Computed values

Compound	Symmetry	System	Functional	Remark	Result	expt.
In3Al2P3As2	Cm	-	HSE06	-	strong-absorption onset (α = 10 μm⁻¹) 2.898 eV; reflectance (589 nm) 29.56 %; n(589 nm) 3.382; extinction coefficient κ (λ = 589 nm) 0.064; n(193 nm) 1.689; extinction coefficient κ (λ = 193 nm) 2.781	-
zincblende tin telluride	-	-	SevenNet-l3i5 (machine-learned potential)	-	atomic volume 47 Å³ per atom	SnTe (Fm-3m): volume = 31.11 Å³/atom (diffraction)
orthorhombic silver phosphate	Pnma	-	r2SCAN	-	volumetric mass density 6.235 g/cm³; nearest-neighbor distance averaged over all atoms 1.834 angstrom; a-axis length 12.21 angstrom; b 6.629 angstrom; unit cell dimension c 5.507 angstrom; average distance from the Ag site to its 4 nearest neighbors 2.374 angstrom	Ag3PO4 (P-43n): density = 6.37 g/cm³
trigonal Ce<sub>2</sub>CN<sub>2</sub>O<sub>2</sub>	P-3m1	-	HSE06	-	atomic volume 16 Å³ per atom	-
Au2In2Bi	P3m1	-	PBEsol	-	near-Fermi-level density of states (DOS, window half-width ≈ 0.2 eV) 0.429 states/eV per atom	-
ordered IrI₂.₅Br₀.₅	Cm, #8	-	PET-OMat-S (machine-learned potential)	doubtful: it includes the strain energy of another functional's geometry	formation energy -0.3 eV atom⁻¹	-
rhombohedral Zn<sub>3</sub>In<sub>2</sub>Se<sub>6</sub>	R3	under uniaxial strain of +0.75% in the [11-20] direction	HSE06	-	mean ε<sub>trans</sub> -0.227 %	-
YLu5Ru4Ni2	I4/mmm	at 4.5 GPa	PBEsol	-	atomic volume 17 Å³ per atom	-
monoclinic C<sub>22</sub>H<sub>18</sub>N<sub>4</sub>O<sub>6</sub>S<sub>2</sub>	P2<sub>1</sub>/c	uniaxial ε_[100] = +1.5%, ε<sub>⊥</sub> = 0	HSE06+D3	-	nearest-neighbor distance averaged over all atoms 1.199 angstrom; smallest first-neighbour distance of oxygen 1.221 angstrom; maximum first-shell bond length around oxygen 1.228 angstrom	-
orthorhombic TaNb<sub>11</sub>	Immm	+1% isotropic strain within the (010) plane	GFN1-xTB (tight binding)	-	strain-induced change in total energy 2.099 meV per atom; mean in-plane stress σ<sub>∥</sub> (positive = tensile) 1.512 GPa	-
orthorhombic CoCu<sub>2</sub>Pt<sub>2</sub>Pd<sub>4</sub>	Imm2	-	mBEEF	-	calculated E<sub>g</sub> 0.0 eV	-
trigonal HfZrSnSe<sub>6</sub>	P3m1	-	HSE06	-	calculated E<sub>g</sub> 0.0 eV	-